Simulation summary

| Crystal | Space group | Case | Method | Result | measured |
|---|---|---|---|---|---|
| Ca2CuO2Cl2 | I4/mmm | +2% biaxial strain in the (001) plane | DFT (LDA) | unit cell dimension a 3.858 Å; unit-cell parameter c 14.22 Å; density ρ 3.869 g/cm3; nearest-neighbor distance averaged over all atoms 2.283 Å; shortest Cu–neighbor distance in the first coordination shell 1.929 Å; longest Cu bond length in the first coordination shell 1.929 Å | unstrained Ca2CuO2Cl2 (tetragonal K2NiF4-type, I4/mmm): a = 3.867, c = 15.041 Å (300 K, diffraction) |
| orthorhombic CoNiGe2 | No. 31 | - | DFT-PBE | E_f -0.27 eV atom⁻¹ | - |
| orthorhombic MnFeNi2 | No. 47 | ε_[001] = -3.6%, uniaxial | MEAM (force field) | strain energy 10.41 meV/atom; uniaxial stress σ (positive in tension) -8.447 GPa | - |
| MoSSe | - | sheet, -1.5% biaxial strain in its plane | DFT (r2SCAN) | nearest-neighbor distance averaged over all atoms 2.435 Å; thickness between the outermost atoms 3.384 Å; shortest Se–neighbor distance in the first coordination shell 2.517 Å; longest Se bond length in the first coordination shell 2.524 Å | - |
| trigonal Ge6Si5C | No. 156 | biaxially strained by -1.6% in the (11-20) plane | DFT-PBEsol | volume per atom 19.3 Å³ per atom | - |
| monoclinic RuPtNi6Si8 | No. 6 | - | MACE-MPA-0 (machine-learned potential) | K0 167 GPa | - |
| tetragonal ordered Ba0.5Ca0.5TaO3 | No. 121 | - | MACE-MPA-0 (machine-learned potential) | frequency of the lowest Γ-point optical mode (negative values denote imaginary frequencies) -79.37 1/cm | - |
| monoclinic InYAlN3 | No. 8 | - | DFT-PBE | mean distance between the yttrium site and the 4 closest atoms 2.233 Å | - |